Simulation summary

According to LDA, CdZn5Te6 [C222] has a computed smallest direct gap of 0.432 eV.
According to HSE06@PBE, a two-dimensional crystal of thallium iodide (biaxially strained in plane by +0.5%) has a computed smallest direct gap of 3.357 eV.
According to HSE03, ZrPtS4 [P2/m] has a computed smallest direct gap of 1.486 eV.
At the HSE06@PBE level, Sn2BiTaO6 [Pmm2] shows a computed smallest direct gap of 2.867 eV.
As measured, NaBiS2 (alloy, Fm-3m) has a band gap of 1.4 eV (nanostructure, optical absorption). At the GGA-PBEsol level, NaBiS2 [R-3m] shows a computed smallest direct gap of 1.511 eV.
At the GGA-PBEsol level, ZrGeSi4N8 [R3m] ((11-20) in-plane biaxial strain of +1%) shows a computed smallest direct gap of 1.123 eV.
At the GGA-PBE level, LiBiTi2O6 [R3] ((0001) in-plane biaxial strain of +2%) shows a computed smallest direct gap of 2.918 eV.
At the HSE06@PBE level, BaPbSn2O6 [Amm2] (-4.5% (100) biaxial strain, out-of-plane dimension fixed) shows a computed smallest direct gap of 4.689 eV.
At the WC level, ordered Ga0.5Sc0.5N [P-4m2] shows a computed smallest direct gap of 2.771 eV.
As measured, unstrained TiO2 (rutile, P42/mnm) has a smallest direct gap of 3.2 eV. According to GGA-PBE, rutile titanium dioxide [P42/mnm] ((001) in-plane biaxial strain of +1.2%) has a computed smallest direct gap of 1.882 eV.
At the LDA level, MgMoN2 [P63/mmc] shows a computed smallest direct gap of 1.884 eV.
According to HSE06@PBE, C2SiN4 [Cc] (applied [010]–[001] shear of +2.25%) has a computed smallest direct gap of 3.141 eV.
According to GGA-PBE, a sheet of HfZrS2Se2 (+2% biaxial strain in its plane) has a computed smallest direct gap of 0.966 eV.
Measurements on Cu2O (Pn-3m) at ambient pressure find a band gap of 2.0 eV (bulk). According to GW (G₀W₀@PBE), cuprous oxide [Pn-3m] (pressurized to 2 GPa) has a computed smallest direct gap of 1.264 eV.
At the LDA level, calcite-type gallium borate shows a computed smallest direct gap of 4.091 eV.
According to HSE, KLaHf2S6 [P4/mmm] has a computed smallest direct gap of 1.559 eV.